Simulation summary

Q: What does r²SCAN give for strontium rhodium oxide (SrRhO3) (Imma)?
A: The magnetic moment is 0.2 μ_B/atom.

Task: estimate the optB88-vdW result for Nb4VCrC2N4 (Cm) (biaxial ε_∥ = -1.5%, (100) plane).
Answer: electronic density of states near the Fermi level (within about 0.4 eV) 0.380 states/eV per atom

Task: estimate the PET-OMat-S (machine-learned potential) result for intermetallic LiZrPtGa (F-43m) (remark: without LO-TO splitting).
Answer: highest phonon wavenumber at q = 0 (without LO–TO splitting) 374 cm-1

Q: What does r²SCAN give for zinc lead sulfide (ZnPb3S4) (C2/m) (remark: doubtful: it relaxed to a cell whose proportions differ from the given one's by over 8%)?
A: The bulk elastic modulus is 27 GPa.

Task: estimate the GGA-PBEsol result for barium zirconium titanium oxide (Ba2ZrTiO6) (Fm-3m) (uniaxial strain ∥ [111]: -1.5%).
Answer: wavenumber of the lowest-lying optical phonon at the Brillouin zone centre (negative if imaginary) 99.74 cm-1, ⟨ε_∞⟩ 5.670, isotropically averaged refractive index n(λ → ∞) 2.381 and linear birefringence (e-ray index minus o-ray index) -0.011

Q: What does PET-OMat-S (machine-learned potential) give for intermetallic MgTiAgIn (P4mm)?
A: The bulk elastic modulus is 71 GPa.

Q: What does GGA-PBEsol give for GaSb3N3As (P3m1) (remark: doubtful: the cell is unstable against strain in DFT)?
A: The stiffness matrix element C11 is 74.10 GPa, the stiffness matrix element C12 is 51.98 GPa, the stiffness matrix element C13 is 21.33 GPa, the stiffness matrix element C33 is 43.88 GPa and the stiffness matrix element C44 is -52.45 GPa.

Q: What does r²SCAN give for CuGaSiSe4 (I-4) (remark: without LO-TO splitting)?
A: The highest phonon wavenumber at q = 0 (without LO–TO splitting) is 413 cm-1.

Task: estimate the rVV10 result for iron germanide (FeGe) (Pm-3m).
Answer: atomic volume 13 Å3/atom
Experimentally, FeGe (P213) has a volume of 12.89 Å³/atom (diffraction).

Q: What does PET-OMat-S+D3(BJ) (machine-learned potential) give for MgZn2N2 (P-3m1) (-1% biaxial strain in the (0001) plane)?
A: The atomic volume is 11 Å3/atom.

Q: What does r²SCAN give for BaSrInGaAl2 (Imm2)?
A: The atomic volume is 28 Å3/atom.

Task: estimate the r²SCAN result for Rb2Na2ZrS3Se (P1).
Answer: density 2.500 g/cm3, ⟨d_NN⟩ 2.702 Å, cell length a 6.810 Å, unit-cell edge length b 6.892 Å, lattice parameter c 7.513 Å and mean radius of the first coordination shell around the rubidium site 3.708 Å

Q: What does r²SCAN give for gallium arsenide (GaAs) (P42/mnm) (biaxial ε_∥ = +2.4%, (001) plane)?
A: The elastic strain energy is 11.18 meV/atom and the mean biaxial stress (tension positive) is 3.034 GPa.

Q: What does r²SCAN+D4 give for CuInSe2 (I-42m)?
A: The ΔH_f is -0.5 eV per atom.
In the lab, CuInSe2 (I-42d) shows a formation enthalpy of -200 kJ/mol.

Q: What does r²SCAN give for Sc6Sn2N (Fm-3m)?
A: The λ_e-ph is 0.507 and the electronic MFP λ_e (T = 300 K) is 2.412 nm.

Q: What does AM05 give for intermetallic NiRu (Pm-3m) (fixed NiMn cell)?
A: The magnetic moment is 0.0 μ_B/atom.

Q: What does SevenNet-0+D3(BJ) (machine-learned potential) give for aluminum bismuth chloride (AlBiCl6) (P312)?
A: The stiffness matrix element C44 is 2.35 GPa and the ν (Hill average) is 0.318.

Q: What does PET-OMAD-S+D3(BJ) (machine-learned potential) give for zinc nitride (ZnN6) (P21/c) (uniaxial strain ∥ [010]: +1.5%) (remark: without LO-TO splitting)?
A: The highest phonon wavenumber at q = 0 (without LO–TO splitting) is 2277 cm-1.

Task: estimate the r²SCAN+D3(BJ)-ATM result for sodium yttrium bismuth oxide (Na2YBiO4) (P2/m) (at p = 2.5 GPa).
Answer: total (electronic + ionic) dielectric constant 45

Task: estimate the r²SCAN result for hafnium zirconium molybdenum nitride (HfZrMoN2) (R3m).
Answer: ΔH_f -1.2 eV per atom

Task: estimate the r²SCAN result for intermetallic Zr2TiMnAl3 (P6mm) (remark: doubtful).
Answer: atomic volume 18 Å3/atom

Task: estimate the GGA-PBEsol result for Ti6LiAs2 (P-62m).
Answer: atomic volume 15 Å3/atom

Task: estimate the TASK result for B5N4As (I-4).
Answer: hole effective mass (harmonic mean over directions) 0.523 mₑ

Q: What does GGA-PBEsol give for MgZnO2 (I41/amd) (-2.4% uniaxial strain along [001]) (remark: without LO-TO splitting)?
A: The highest phonon wavenumber at q = 0 (without LO–TO splitting) is 540 cm-1.